First-principles data

GeBi4Te7 (P-3m1), +2.25% shear strain between [1-100] and [0001] by PBE0 -> calculated direct gap Eg,dir 1.290 eV; vs experimental value: unstrained GeBi4Te7 (layered, alternating Bi2Te3 quintuple and GeBi2Te4 septuple layers, PbBi4Te7 type, P-3m1): band gap 0.17 eV (single crystal, 23 K, ARPES)
ordered Hf0.5Ti0.5O2 (P-4m2) by DFT-HSE06 -> calculated direct gap Eg,dir 3.938 eV
beta-Si3N4 (P63/m), -0.5% uniaxial strain along [0001] by PBE0@PBE -> calculated direct gap Eg,dir 6.747 eV; vs experimental value: unstrained Si3N4 (Fd-3m): band gap 5.05 eV
tetragonal WO3 (P4/ncc) by DFT-PBE -> calculated direct gap Eg,dir 0.643 eV; vs experimental value: WO3 (P21/c): smallest direct gap 3.5 eV (direct optical gap, photoelectrochemical)
ordered WS1.5Te0.5, freestanding sheet by DFT-HSE06 -> calculated direct gap Eg,dir 2.060 eV
Sr3Si2P4 (C2/c), on the lattice of Sr3Si2As4 by PBEsol+D3 -> calculated direct gap Eg,dir 1.240 eV
InGaAlP3 (Cm) by DFT-PBE -> calculated direct gap Eg,dir 1.476 eV
PbCdSeTe (R3m), -1.2% biaxial strain in the (10-10) plane by DFT-PBE (remark: doubtful: the gap is so narrow that the bands may be crossed or inverted) -> calculated direct gap Eg,dir 0.829 eV
SiSe2 (Ibam) by DFT-HSE06 -> calculated direct gap Eg,dir 2.753 eV
NaTaSO2 (P4/mmm), (110) plane strained biaxially by +2% by HSE06@PBE -> calculated direct gap Eg,dir 2.501 eV
ordered CaS0.5Te0.5 (P-6m2) by HSE06+D3(BJ) -> calculated direct gap Eg,dir 3.599 eV
SnS2, freestanding sheet by DFT-HSE06 -> calculated direct gap Eg,dir 2.749 eV
LiNbO2 (P63/mmc), +1% biaxial strain in the (0001) plane by HSE06@PBE -> calculated direct gap Eg,dir 2.300 eV
LaY5O9 (Cm), under biaxial strain of +1.6% in the (001) plane, other dimensions fixed by HSE06@PBE -> calculated direct gap Eg,dir 5.721 eV
LiBiHfSnO6 (F-43m), at 9 GPa by DFT-r2SCAN -> calculated direct gap Eg,dir 1.771 eV
TiWO5 (Pmc21) by DFT-r2SCAN -> calculated direct gap Eg,dir 1.143 eV
ordered Hf0.5Zr0.5O2 (P-4m2) by GW (G0W0 from PBE) -> calculated direct gap Eg,dir 6.038 eV
CaHfS3 (P3m1), using the SrHfS3 cell parameters by DFT-PBE -> calculated direct gap Eg,dir 1.445 eV
LiCaHGeO4 (P21) by PBE0@PBE -> calculated direct gap Eg,dir 6.778 eV
ordered Mg0.5Zn0.5Se (P3m1), uniaxial [0001] strain of +0.75% by DFT-PBE -> calculated direct gap Eg,dir 1.545 eV
ordered PbHf0.5Zr0.5O3 (Fm-3m) by HSE06@PBE -> calculated direct gap Eg,dir 3.507 eV
CdIn2Se4 (I-42m) by HSE06@PBE -> calculated direct gap Eg,dir 1.453 eV; vs experimental value: CdIn2Se4 (α, P-42m): smallest direct gap 1.65 eV (thermoreflectance)
PbTi2SnO6 (P4/mmm), at 1.5 GPa by DFT-HSE06 -> calculated direct gap Eg,dir 2.277 eV
Sn2SO5 (C2/m), using the Pb2SO5 cell parameters by HSE06@PBE -> calculated direct gap Eg,dir 3.959 eV